{"compound": "Mn-Al compound MnAl5", "space_group": "P-62m", "system": "biaxial ε_∥ = +1.5%, (0001) plane", "method": "PET-OMat-S (machine-learned potential)", "strain energy [meV/atom]": 3.470, "mean in-plane stress (negative in compression) [GPa]": 2.632}
{"compound": "B1 lead monosulfide", "system": "biaxial ε_∥ = +1%, (111) plane", "method": "DFT-PBEsol", "strain energy [meV/atom]": 1.312, "mean in-plane stress (negative in compression) [GPa]": 0.812}
{"compound": "Sb2SnSe5", "space_group": "P1", "system": "-0.8% biaxial strain in the (001) plane", "method": "HSE06+D3(BJ)", "calculated VBM–CBM gap [eV]": 2.10}
{"compound": "AgTlI2", "space_group": "I4/mcm", "system": "at 1 GPa", "observed": "AgTlI2 (I4/mcm) at ambient pressure: a = 8.34, c = 7.66 Å (diffraction)", "method": "hybrid DFT (HSE06)", "unit-cell edge length a [Å]": 8.331, "cell length c [Å]": 7.706, "ρ [g/cm^3]": 7.030, "average nearest-neighbour interatomic distance [Å]": 3.058, "shortest bond length from Tl to its first coordination sphere [Å]": 3.612, "maximum first-shell bond length around thallium [Å]": 4.165}